First-principles data

Task: estimate the HSE06 result for tetragonal ordered Mg$_{0.625}$Zn$_{0.375}$O (P4/mmm, No. 123).
Answer: calculated minimum direct band gap 3.99 eV

Q: What does HSE06 give for monoclinic CdSi$_{12}$O$_{24}$ (Cm, No. 8)?
A: The calculated minimum direct band gap is 4.07 eV and the calculated band gap in the presence of spin-orbit coupling is 3.95 eV.

Task: estimate the HSE06 result for cubic MoSeCl (F$\bar{4}$3m, No. 216).
Answer: calculated minimum direct band gap 1.70 eV and calculated band gap in the presence of spin-orbit coupling 1.63 eV

Q: What does HSE06 give for zinc-blende BeS (F-43m)?
A: The calculated minimum direct band gap is 6.78 eV.

Task: estimate the r2SCANh result for rhombohedral Ta$_{2}$Sn$_{4}$Zn$_{5}$O$_{18}$ (R$\bar{3}$, No. 148).
Answer: calculated minimum direct band gap 4.10 eV, volumetric mass density 7.34 g cm⁻³ and energy above the convex hull of competing phases 103 meV per atom

Task: estimate the HSE06 result for trigonal TiAgIO$_{6}$ (P312, No. 149).
Answer: calculated minimum direct band gap 2.23 eV

Q: What does HSE06 give for monoclinic Si$_{2}$OCl$_{6}$ (P2$_{1}$/c, No. 14)?
A: The calculated minimum direct band gap is 7.19 eV.

Task: estimate the HSE06 result for CoScCrO4 (P4122).
Answer: calculated minimum direct band gap 3.90 eV

Measurements on AgNbO3 (Pbcm) find a band gap of 2.8 eV (polycrystal, UV-vis absorption).
Q: What does r2SCAN give for AgNbO3 (R-3)?
A: The calculated minimum direct band gap is 2.76 eV.

Task: estimate the HSE06 result for monoclinic Al$_{5}$P$_{3}$Te$_{3}$ (Cc, No. 9).
Answer: calculated minimum direct band gap 1.32 eV and calculated band gap in the presence of spin-orbit coupling 1.19 eV

In the lab, LaAlO3 (R-3c) shows a band gap of 5.6 eV (single crystal, optical measurement), a band gap of 5.6 eV (perovskite) and a density of 6.532 g/cm³ (perovskite, from unit-cell volume).
Task: estimate the HSE06 result for rhombohedral LaAlO3 (R-3c).
Answer: calculated minimum direct band gap 5.52 eV, calculated band gap in the presence of spin-orbit coupling 5.48 eV, volumetric mass density 6.55 g cm⁻³ and energy above the convex hull of competing phases -44 meV per atom

Q: What does HSE06 give for Sc2MoO6 (P42/mnm)?
A: The calculated minimum direct band gap is 3.16 eV, the calculated band gap in the presence of spin-orbit coupling is 3.14 eV, the volumetric mass density is 4.49 g cm⁻³ and the energy above the convex hull of competing phases is 98 meV per atom.